First-principles data

- orthorhombic aluminium oxide hydroxide (space group Pmn2₁, no. 31): r2SCAN shear modulus 147 GPa, Young's modulus 344 GPa; vs measured: shear modulus = 145.2 GPa (single crystal, Brillouin scattering)
- triclinic ZrWMoO₇ (space group P1, no. 1): r2SCAN+rVV10 largest atomic moment 0.46 μB, magnetisation 0.01 T, size of the spin polarisation at Fermi level 9 %
- tetragonal K₂Cu₄Co₂S₅ (space group I4/mmm, no. 139): PBEsol density 4.68 g/cm³, energy above competing phases 51 meV/atom, states at Fermi level 0.38 per eV per atom
- Ag2PdAl (space group P4mm): r2SCAN volume 16 Å³/atom
- monoclinic CrRuSi₂ (space group P2₁, no. 4): r2SCAN volume 13 Å³/atom
- orthorhombic YFeOs (space group Pnma, no. 62): r2SCAN bulk modulus 130 GPa
- triclinic Cs₂EuO₂ (space group P1̄, no. 2): r2SCAN (remark: the magnetic order is undecided) largest atomic moment 6.27 μB, magnetisation 0.39 T, size of the spin polarisation at Fermi level 86 %, lead of parallel spins over the best other order 2 meV per magnetic atom
- orthorhombic MnAlO₃ (space group Pnma, no. 62): HSE06 volume 10 Å³/atom
- Fe6ZnAlC2 (space group R-3m): r2SCAN calculated band gap 0.0 eV
- tetragonal Mn₄IrPd₃(100) slab (space group P4mm, no. 99): r2SCAN surface energy 1.8 J/m2
- Mg2NbN3 (space group P42/mmc): r2SCAN density 3.14 g/cm³, energy above competing phases 471 meV/atom, cohesive energy 4.81 eV/atom, states at Fermi level 0.18 per eV per atom
- orthorhombic ZrGe₃ (space group Pmma, no. 51): r2SCAN formation energy -0.2 eV/atom
- hexagonal MoRh₈ (space group P6̄m2, no. 187): r2SCAN with the coupling to phonons Sommerfeld coefficient γ in r2SCAN 36.38 mJ/(mol K²)
- rhombohedral Ra₂LaTaO₆ (space group R3̄, no. 148): r2SCAN net magnetic moment 0.0 μB/atom
- FeTe2 (space group Pnma), (201) surface, no spin: r2SCAN+rVV10 work function 4.7 eV
- monoclinic MnNi₂Bi (space group C2/m, no. 12): r2SCAN+rVV10 density 9.03 g/cm³, energy above competing phases 62 meV/atom, cohesive energy 4.07 eV/atom, states at Fermi level 0.45 per eV per atom